First-principles data

Compound & Space group & Case & Functional & Remark & Result & measured \\
\hline
sodium manganese tin chloride Na$_2$MnSnCl$_6$ & R3, no. 146 & - & PET-OMat-S (machine-learned potential) & without LO-TO splitting & highest optical phonon frequency at Γ 237 cm^-1 & - \\
Cd$_2$Hg$_2$SeS$_2$Te & Pm, no. 6 & +1% uniaxial strain along [010] & Stillinger-Weber (force field) & - & mean atomic volume 27.8 Å3/atom & - \\
LiBaSH & P4/nmm, no. 129 & - & DFT (PBEsol) & - & elastic stiffness constant C$_{13}$ 0.50 GPa; elastic stiffness constant C$_{33}$ 70.03 GPa; elastic stiffness constant C$_{44}$ 6.62 GPa; ν (Hill average) 0.286 & - \\
Pt-Cd compound Pt$_3$Cd & R$\bar{3}$m, no. 166 & - & DFT (LDA) & - & mean atomic volume 15.5 Å3/atom & - \\
ZrSiP2 & Pm & - & PET-OMAD-S (machine-learned potential) & - & bulk modulus K 116 GPa & - \\
lanthanum nickel phosphide LaNi$_2$P$_2$ & I4/mmm, no. 139 & - & AM05 & - & mean atomic volume 14.8 Å3/atom & volume = 15.47 Å³/atom (diffraction) \\
lithium aluminum fluoride Li$_2$AlF$_5$ & P4/mmm, no. 123 & - & WC & - & enthalpy of formation -2.99 eV per atom & - \\
palladium phosphide Pd$_2$P & Fm$\bar{3}$m, no. 225 & on the lattice of Cu2P & DFT (LDA) & - & electronic density of states near the Fermi level (within about 0.2 eV) 0.577 states/eV per atom; mean carrier speed at the Fermi energy 6.452 10⁵ m/s & - \\
TePI & P3m1 & - & r²SCAN+D3(BJ) & without LO-TO splitting & highest optical phonon frequency at Γ 313 cm^-1 & - \\
scandium tin carbide Sc$_6$Sn$_2$C & P$\bar{3}$m1, no. 164 & - & r²SCAN-L & - & electronic density of states near the Fermi level (within about 0.2 eV) 1.271 states/eV per atom & - \\
Ba-Eu-Na compound BaEu$_4$Na & P4/mmm, no. 123 & - & PET-OMat-S (machine-learned potential) & - & Hill shear modulus 5.59 GPa; Hill Young's modulus E$_H$ 14.51 GPa; elastic stiffness constant C$_{11}$ 23.48 GPa; elastic stiffness constant C$_{12}$ 0.98 GPa; elastic stiffness constant C$_{13}$ 10.93 GPa; elastic stiffness constant C$_{33}$ 15.06 GPa & - \\
HgAl2Se2 & R-3m & - & DFT (r2SCAN) & - & hole eff. mass (directional harmonic avg.) 0.633 m0 & - \\
HfTiGe$_2$O$_8$ & I$\bar{4}$, no. 82 & at 2 GPa & DFT (PBEsol) & - & ε(0) 24.9 & - \\
magnesium lead oxide Mg$_2$PbO$_4$ & Fd$\bar{3}$m, no. 227 & - & DFT (LDA) & - & hole eff. mass (directional harmonic avg.) 1.552 m0 & - \\
WRuIr2 & P4/mmm & - & PET-OMat-S (machine-learned potential) & - & lowest optical-branch frequency at the BZ center (negative for an imaginary mode) 81.28 cm^-1 & - \\
MoVS$_2$Se$_2$ & P3m1, no. 156 & at 1 GPa & HSE12s & - & magnetization M 0.17 μ_B/atom & - \\
LaIrAs & I41md & +2% biaxial strain in the (100) plane & hybrid DFT (HSE06) & - & electronic density of states near the Fermi level (within about 0.2 eV) 0.382 states/eV per atom; total energy per atom referenced to zero strain 4.667 meV atom⁻¹; mean in-plane normal stress in the tension-positive convention 2.369 GPa & - \\
GaAl4N2P3 & I-4m2 & - & DFT (r2SCAN) & doubtful: the gap is so narrow that the bands may be inverted & electron band mass 0.15 m0 & - \\
In$_3$BP$_4$ & Pmm2, no. 25 & - & hybrid DFT (HSE06) & - & calculated smallest valence-to-conduction band gap at the same k-point 1.178 eV; hole eff. mass (directional harmonic avg.) 0.200 m0 & - \\
YCuHfS4 & Imma & on the lattice of ScCuHfS4 & PBE0+SOC & - & calculated smallest valence-to-conduction band gap at the same k-point 1.396 eV & - \\
calcium silver germanide CaAg$_2$Ge & R$\bar{3}$m, no. 166 & - & PET-OMAD-S (machine-learned potential) & - & Hill shear modulus 22.45 GPa; Hill Young's modulus E$_H$ 58.30 GPa; elastic stiffness constant C$_{11}$ 130.3 GPa; elastic stiffness constant C$_{12}$ 51.60 GPa; elastic stiffness constant C$_{13}$ 33.67 GPa; elastic stiffness constant C$_{33}$ 37.04 GPa & - \\
BaSrScTaO$_6$ & Cm, no. 8 & - & DFT (r2SCAN) & - & mean atomic volume 13.6 Å3/atom & - \\
nickel copper nitride Ni$_3$CuN & Pm$\bar{3}$m, no. 221 & - & PET-OMat-S (machine-learned potential) & - & enthalpy of formation -0.02 eV per atom & - \\
Ti$_2$W$_3$CN$_4$ & P3m1, no. 156 & - & DFT (r2SCAN) & - & ab-plane electron-phonon resistivity at 300 K 31.31 uOhm cm; 300 K lattice-scattering resistivity along c 155.5 uOhm cm; e-ph coupling constant 0.397; electronic mean free path ℓ at 300 K 5.728 nm & - \\
lanthanum chromium molybdenum oxide La$_2$CrMoO$_8$ & C2, no. 5 & - & DFT (PBEsol) & - & maximum zone-centre vibrational frequency of the computational cell 813.6 cm^-1; maximum spin magnetic moment on a single atom 1.385 μB & - \\
Mn-Ni-Cu compound MnNiCu$_2$ & I4/mmm, no. 139 & on the lattice of MnPtCu2 & SevenNet-0 (machine-learned potential) & - & lowest optical-branch frequency at the BZ center (negative for an imaginary mode) 102.1 cm^-1 & - \\
Ta-Co-Ni compound Ta$_2$CoNi$_3$ & R$\bar{3}$m, no. 166 & - & mBEEF & doubtful: the cell and its end members may not have kept one structure & mixing energy relative to TaCo$_2$ and TaNi$_2$ in the Fd$\bar{3}$m structure -5.043 meV atom⁻¹ & - \\
BaCdSe2O6 & R-3 & - & rev-vdW-DF2 & - & hole eff. mass (directional harmonic avg.) 2.898 m0 & - \\
Mg2V2O7 & P-1 & -3% biaxial strain in the (010) plane, other dimensions held & DD-r²SCANH & - & calculated smallest valence-to-conduction band gap at the same k-point 5.388 eV & - \\
Zr-Mg compound Zr$_3$Mg & Pmmm, no. 47 & on the lattice of Zr3Zn & hybrid DFT (HSE06) & - & calculated bandgap energy 0.00 eV & - \\
cadmium selenide CdSe & Fm$\bar{3}$m, no. 225 & -1% biaxial strain in the (001) plane & DFT (r2SCAN) & without LO-TO splitting & highest optical phonon frequency at Γ 106 cm^-1 & unstrained CdSe (wurtzite, P63mc): zone-centre TO phonon = 166 cm⁻¹ (A1 (E parallel to c)) \\
cesium gold mercury telluride CsAuHgTe$_2$ & Cmme, no. 67 & - & DFT (r2SCAN) & - & crystal density 6.872 g/cc; mean nearest-neighbour (NN) spacing 2.937 Å; lattice constant a 7.189 Å; b-axis lattice constant 14.71 Å; lattice parameter c 7.181 Å; Hg-site bond length averaged over the 4 nearest neighbours 2.895 Å & - \\